Calculated properties

With PBEsol+DMFT at 600 K, paramagnetic, we obtain for K6TcAs3O in P63mc (double counting: following, kelvin: 600) a gap of the paramagnet by DMFT of 0.0 eV, a paramagnet's largest lasting local moment along one axis by DMFT of 1.2 μB and a largest instantaneous local moment along one axis by DMFT of 2.02 μB.

Calculations on ZnFeO3 in #2 (double counting: following, kelvin: 600) with PBEsol+DMFT at 600 K, paramagnetic yield a gap of the paramagnet by DMFT of 0.6 eV, a paramagnet's largest lasting local moment along one axis by DMFT of 3.9 μB and a largest instantaneous local moment along one axis by DMFT of 3.97 μB.

With PBEsol+DMFT at 600 K, paramagnetic, we obtain for MnSi(BO3)2 in #148 (double counting: following, kelvin: 600) a gap of the paramagnet by DMFT of 6.1 eV, a paramagnet's largest lasting local moment along one axis by DMFT of 4.9 μB and a largest instantaneous local moment along one axis by DMFT of 4.90 μB.

Calculations on MnHfO3 in #148 (double counting: following, kelvin: 600) with PBEsol+DMFT at 600 K, paramagnetic yield a gap of the paramagnet by DMFT of 4.7 eV, a paramagnet's largest lasting local moment along one axis by DMFT of 4.8 μB and a largest instantaneous local moment along one axis by DMFT of 4.87 μB.

Calculations on V2O3 in #15 (double counting: following, kelvin: 600) with PBEsol+DMFT at 600 K, paramagnetic yield a gap of the paramagnet by DMFT of 0.0 eV, a mass enhancement by DMFT of 6.6, an electronic heat capacity coefficient γ by DMFT, per formula unit of 99.0 mJ/(mol K²), a paramagnet's largest lasting local moment along one axis by DMFT of 1.8 μB and a largest instantaneous local moment along one axis by DMFT of 2.11 μB. When V2O3 (C2/c) is measured, the band gap is 0.6 eV (at an unstated temperature).

Calculations on Li2AlCrO4 in #10 (double counting: following, kelvin: 600) with PBEsol+DMFT at 600 K, paramagnetic yield a gap of the paramagnet by DMFT of 2.7 eV, a paramagnet's largest lasting local moment along one axis by DMFT of 2.9 μB and a largest instantaneous local moment along one axis by DMFT of 3.05 μB.

Calculations on MnTiI4 in #166 (double counting: following, kelvin: 600) with PBEsol+DMFT at 600 K, paramagnetic yield a gap of the paramagnet by DMFT of 1.1 eV, a paramagnet's largest lasting local moment along one axis by DMFT of 4.9 μB and a largest instantaneous local moment along one axis by DMFT of 4.90 μB.

Calculations on MgCrP2O7 in #3 (double counting: following, kelvin: 600) with PBEsol+DMFT at 600 K, paramagnetic yield a gap of the paramagnet by DMFT of 3.7 eV, a paramagnet's largest lasting local moment along one axis by DMFT of 3.9 μB and a largest instantaneous local moment along one axis by DMFT of 3.97 μB.